Calculated properties

Within PBEsol, MoRh5 [Cmmm] is found to have a bulk modulus of 295 GPa.
HfNi2Zn [P4/mmm, #123] was studied in r2SCAN, where its bulk modulus equals 158 GPa.
Within r2SCAN, Sr2Ti2O5 [P4/mmm, #123] is found to have a bulk modulus of 144 GPa.
Rh3IrAl4 [P4/mmm, #123] was studied in HSE06, where its bulk modulus equals 228 GPa.
Within MACE-MPA-0 (machine-learned potential), Cu9Hg2Ge [P4/mmm, #123] is found to have a bulk modulus of 114 GPa.
TaNiCo2 [P4/mmm, #123] was studied in EAM (force field), where its bulk modulus equals 220 GPa.
Within PET-OMAD-S (machine-learned potential), Cu2MgSnS2Se2 [C2, #5] is found to have a bulk modulus of 63 GPa.
TaCo [Pnma, #62] was studied in HSE06, where its bulk modulus equals 250 GPa.
Ti4CrMoNi2 [P4/mmm, #123] was studied in PBEsol, where its bulk modulus equals 177 GPa.
Within LDA, rock-salt GeSe (P = 2 GPa) is found to have a bulk modulus of 77 GPa. Measurements on GeSe (Pnma) at ambient pressure find a bulk modulus of 37.9 GPa.
Within SevenNet-0 (machine-learned potential), Fe4PtNi5 [C2/m] is found to have a bulk modulus of 152 GPa.
Within PET-MAD-S 1.6 (machine-learned potential), Ag3AuIn8 [I4/m, #87] is found to have a bulk modulus of 55 GPa.
Within SevenNet-l3i5 (machine-learned potential), Ta2Fe3Ni4 [C2/m, #12] is found to have a bulk modulus of 161 GPa.
Within PET-MAD-S 1.6 (machine-learned potential), Al3MoC4 [R-3m] (on the lattice of Ti3MoC4) is found to have a bulk modulus of 167 GPa.
TaWCo3Ni3 [Amm2, #38] was studied in r2SCAN, where its bulk modulus equals 276 GPa.
Fe3Co2PdNi6 [Pmm2, #25] was studied in MACE-MPA-0 (machine-learned potential), where its bulk modulus equals 195 GPa.
Within MACE-MPA-0 (machine-learned potential), Fe3Co3Pd4 [P3m1] is found to have a bulk modulus of 152 GPa.
Within PET-OMat-S (machine-learned potential), Co2Pd2Ni [I4mm] is found to have a bulk modulus of 179 GPa.
Mg5HgS4Te2 [P3m1, #156] was studied in MACE-MPA-0+D3(BJ) (machine-learned potential), where its bulk modulus equals 46 GPa.
NaCl-type PuBi was studied in LDA, where its bulk modulus equals 62 GPa. When it is measured, the bulk modulus is 61 GPa (NaCl type).
body-centered cubic Li was studied in PBEsol, where its bulk modulus equals 13 GPa. Measurements on it find a bulk modulus of 12.1 GPa.
Within HSE06, RuMn [P4/mmm] (remark: doubtful: it relaxed to a cell whose proportions differ from the given one's by over 8%) is found to have a bulk modulus of 141 GPa.
Within PET-OMAD-S (machine-learned potential), NbMoAlC [P-3m1, #164] is found to have a bulk modulus of 171 GPa.
TaW5Ti [Fmm2, #42] was studied in EAM (force field), where its bulk modulus equals 245 GPa.
RaSnF6 [R-3, #148] was studied in r2SCAN, where its bulk modulus equals 41 GPa.
Within PET-OMAD-S (machine-learned potential), Pb3HgS4 [P4/mmm, #123] is found to have a bulk modulus of 55 GPa.
TaWNiAl5 [Pmm2, #25] was studied in PBEsol, where its bulk modulus equals 157 GPa.
Li2Ba7Cd2P12O40 [P-1] was studied in MACE-MPA-0 (machine-learned potential), where its bulk modulus equals 39 GPa.
SrCrSi4O10 [P4/ncc, #130] was studied in PBEsol, where its bulk modulus equals 97 GPa.
Within PET-OMat-S (machine-learned potential), Na4GaI5 [C2/m, #12] is found to have a bulk modulus of 16 GPa.
Within PET-OMat-S (machine-learned potential), Pb4CdS5 [Immm, #71] is found to have a bulk modulus of 54 GPa.
NbSiC2 [P6_3mc, #186] was studied in PET-OMAD-S (machine-learned potential), where its bulk modulus equals 193 GPa.